LaFCl2 (P63/mmc) / HSE12s / calculated bandgap 6.13 eV
Ga₄Al₃Sb₃As₄ (#44) / TM / calculated bandgap 0.52 eV
La₂TaNbO₈ (#3), strained +0.75% in shear between [100] and [010] / HSE06 / calculated bandgap 5.15 eV
Mn₂Fe₃Pt₂Pd (#25) / HISS (remark: not the ground state) / calculated bandgap 0.00 eV
Co2NiSi2 (R3m) / HISS / calculated bandgap 0.00 eV
Y2S3 (Fddd), +2% biaxial strain in the (001) plane, other dimensions held / r²SCAN / calculated bandgap 2.28 eV; vs expt.: unstrained Y2S3 (monoclinic, P21/m): band gap 2.58 eV
Ca₄NiPd₃Zn₂ (#5) / HSE06 / calculated bandgap 0.00 eV
C₆H₆INO (#4), pressure: 1.5 GPa / LDA (remark: doubtful: the cell may not be fully relaxed) / calculated bandgap 3.10 eV
Sc₂SiSe (#166), under uniaxial strain of +1.5% in the [11-20] direction / MS-PBEl / calculated bandgap 0.00 eV
CaNiCl₆ (#148) / r²SCAN / calculated bandgap 0.85 eV
Ni3Pt (P63/mmc) / HSE06 / calculated bandgap 0.00 eV
MgV₅O₁₂ (#5) / HSE06 / calculated bandgap 1.23 eV
In4PSb3 (R3m), -2.25% uniaxial strain along [0001] / PBEsol / calculated bandgap 0.00 eV
FeCuS₃ (#148) / HSE06 / calculated bandgap 0.00 eV
tetragonal β-Bi₂O₃, (001)-plane biaxial strain: +0.5% / HSE06 / calculated bandgap 2.65 eV; vs expt.: unstrained Bi2O3 (β, tetragonal, P-421c): band gap 2.58 eV
SnSe₂ (#166), uniaxial [11-20] strain of +3%, laterally clamped / HSE03 / calculated bandgap 0.87 eV; vs expt.: unstrained SnSe2 (CdI2 type, P-3m1): band gap 1.03 eV (single crystal, 77 K, indirect, forbidden transitions, phonon energy ignored, optical absorption edge)
La₄WSe₂S (#69) / PBEsol / calculated bandgap 0.00 eV
BeTiIrGa (#216) / HLE16 / calculated bandgap 0.44 eV
chalcopyrite AgAlSe₂, (001)-plane biaxial strain: +0.5% / PBEsol / calculated bandgap 1.05 eV; vs expt.: unstrained AgAlSe2 (chalcopyrite, I-42d): band gap 2.55 eV
LaMn₂Si₂N (#65), uniaxial [100] strain of +1%, laterally clamped / TM / calculated bandgap 0.00 eV
Pu₂Co (#189) / PBEsol / calculated bandgap 0.00 eV
Sn₂SeTe (#31) / HSEsol / calculated bandgap 0.75 eV
2H-YCuO2 (P63/mmc), +2.4% biaxial strain in the (10-10) plane, other dimensions held / DD-RSH-CAM / calculated bandgap 4.77 eV; vs expt.: unstrained YCuO2 (phase not stated): optical gap 3.5 eV
AsSb (C2/m) / r²SCAN / calculated bandgap 0.00 eV; vs expt.: AsSb (R3m): band gap 0 eV (metallic, no gap)